Simulation summary

As3RbZn4 (space group P4/mmm) (+1.5% equibiaxial strain in (001)) was studied in PET-OMat-S (machine-learned potential), where its V/N equals 23.9 A^3/atom. In experiments on unstrained As3RbZn4 (P4/mmm), the volume is 22.52 Å³/atom (200 K, diffraction).
CSi7 (space group R3) was studied in GGA-PBEsol, where its V/N equals 15.6 A^3/atom.
Within GGA-PBEsol, MgCd3Cu2O6 (space group P3m1) is found to have a V/N of 13.4 A^3/atom.
Sb3ScSe2Te4 (space group R3m) was studied in PET-OMat-S+D3(BJ) (machine-learned potential), where its V/N equals 29.2 A^3/atom.
3C-CSi (space group F-43m) was studied in SevenNet-0 (machine-learned potential), where its V/N equals 10.5 A^3/atom. Experimentally, it has a volume of 10.35 Å³/atom (diffraction).
Within GGA-PBE, Ni4PtZn5 (space group C2/m) (-3% [100] uniaxial strain) is found to have a V/N of 12.6 A^3/atom.
RbSe6Te2 (space group R-3m) (at 1 gigapascals) was studied in PET-MAD-S 1.6 (machine-learned potential), where its V/N equals 33.5 A^3/atom.
Within GGA-PBE, NV (space group P63/mmc) is found to have a V/N of 8.7 A^3/atom. Measurements on NV (Fm-3m) find a volume of 8.79 Å³/atom (diffraction).
Within MACE-MPA-0 (machine-learned potential), Ga2InO6Sc (space group R3) (-1.2% [1-100] uniaxial strain) is found to have a V/N of 11.2 A^3/atom.
Within optB88-vdW, HfTe6TiZr (space group P3m1) is found to have a V/N of 30.6 A^3/atom.
Within MACE-MPA-0 (machine-learned potential), CIn2PW2 (space group Amm2) is found to have a V/N of 16.8 A^3/atom.
ordered Ge0.5Si0.5O2 (space group P63) (ordered, space group P3, 100% unlike pairs) was studied in GGA-PBE, where its V/N equals 17.0 A^3/atom.